Calculated properties

Crystal, Symmetry, Theory, Result, measured
orthorhombic RhSiP, Pmn2₁, r2SCAN meta-GGA, shear modulus G 101.1 GPa; modulus of elasticity 254 GPa, -
cubic potassium hexafluorobismuthate (KBiF₆), Fm3̄m, GGA-PBE, net spin moment 0.00 μB/atom, -
rhombohedral InMnLiS₃, R3m, "r2SCAN, by a search for non-collinear orders", total magnetic moment allowing for noncollinear order 0.00 μB per formula unit, -
cubic VAlEu₂O₆, Fm3̄m, r2SCAN meta-GGA, net spin moment 1.40 μB/atom, -
tetragonal magnesium iodide (MgI₂), I4̄2d, HSE06+D3, calculated lowest direct bandgap 4.69 eV; density 4.03 g/cm³, "MgI2 (hexagonal, P-3m1): density = 4.43 g/cm³"
orthorhombic GaHgAgSe₃, C222₁, r2SCAN meta-GGA, V/N 26.0 Å^3/atom, -
LuO(SH), C2/m, r2SCAN+rVV10, V/N 14.5 Å^3/atom, -
NiTa2O6, P42/mnm, r2SCAN meta-GGA, maximum local magnetic moment 1.66 Bohr magnetons, "ordered moment = 1.6 μB (for Ni, 1.5 K, neutron powder diffraction)"
orthorhombic neptunium diselenide (NpSe₂), Cmcm, r2SCAN+rVV10, calculated band-gap energy 0.00 eV, -
SnCl2, Cm, r2SCAN+rVV10, heat of formation -1.21 eV/atom, "SnCl2 (phase not stated): formation enthalpy = -325.1 kJ/mol (298 K, marked uncertain)"
Rb2PdF6, P63mc, r2SCAN meta-GGA, net spin moment 0.00 μB/atom, -
Ba2CeWO6, Fm-3m, HSE06 hybrid DFT, calculated lowest direct bandgap 0.77 eV, -
orthorhombic PtNi₂Mg₄O₈, Pmmm, r2SCAN+U, density 5.90 g/cm³; decomposition energy ΔE_d (compound minus competing phases) 39 meV per atom, -
tetragonal Hg₃Pd₂Na₃, I4̄2d, r2SCAN meta-GGA, net spin moment 0.00 μB/atom, -
K2HgSnSe4, I-42m, r2SCAN+rVV10, density 5.28 g/cm³; decomposition energy ΔE_d (compound minus competing phases) -26 meV per atom; atomization energy per atom 2.99 eV/atom, "K2HgSnSe4 (tetragonal): density = 5.237 g/cm³ (203 K, X-ray density)"
monoclinic SnFe₂Br₈, C2/m, r2SCAN+U+rVV10, V/N 32.9 Å^3/atom, -